Calculated properties

Within HSE12, WPd₄Au in Pmmm is found to have a calculated band gap of 0.00 eV.
Within GGA-PBEsol, Hf₄Zr₄Ir₄CoNi₃ in P4̄3m is found to have a calculated band gap of 0.00 eV.
Within r²SCAN, Ti2Rh in Cmcm is found to have a calculated band gap of 0.00 eV. Experiment gives Ti2Rh (phase not stated) a band gap of 0 eV (a metal, no gap).
A (101̄0) surface slab of Li₃YAs₂ (approximately 11 Å thick, indexed in the ordered unit cell, with Na on the outermost Li sites) was studied in HSEsol, where its calculated band gap equals 0.56 eV.
Within HSE, the (101̄0) facet of SrNiCu₂ in R3̄m (d_slab = 4.7 Å) is found to have a calculated band gap of 0.00 eV.
Within HSE, a (100) surface slab of ScGeO (approximately 7 Å thick, indexed in the ordered unit cell, with Lu on the outermost Sc sites) is found to have a calculated band gap of 0.00 eV.
Within HSE, the (010) facet of In₂Al₃PAs₄ in Cm (d_slab = 4.1 Å) is found to have a calculated band gap of 2.59 eV.
Within PBEsol+DMFT, the (101̄0) facet of Hf₂VN₃ in P3̄m1 (d_slab = 10.8 Å) is found to have a calculated band gap of 0.00 eV.
Within r2SCAN0, MgCdZn₂Se₄ in Cm is found to have a calculated band gap of 2.94 eV.
Within HSE, the (101) surface of Sc3RhCo2 in P4/mmm (5.9 Å film) is found to have a calculated band gap of 0.00 eV.
Within HISS, InMnF₃ in C2/m (remark: not the ground state) is found to have a calculated band gap of 3.43 eV.
Within HSE, the (10-10) surface of Zr4CN3 in P-3m1 (13.8 Å film) is found to have a calculated band gap of 0.00 eV.
Within r²SCAN, the (100) facet of SrZnBiSb in I4/mmm (d_slab = 9.0 Å) is found to have a calculated band gap of 0.00 eV.
A two-dimensional crystal of SnBr₂ in P3̄m1 (4-layer) was studied in HSEsol, where its calculated band gap equals 2.60 eV. In experiments on bulk SnBr2 (Pnma), the band gap is 3.4 eV (powder, 300 K, diffuse reflectance).
MgAu4Zn2Al in R-3m was studied in HSE, where its calculated band gap equals 0.00 eV.
The (100) facet of SrGaAlSe₄ in P4/nbm (d_slab = 11.5 Å) was studied in HISS, where its calculated band gap equals 3.48 eV.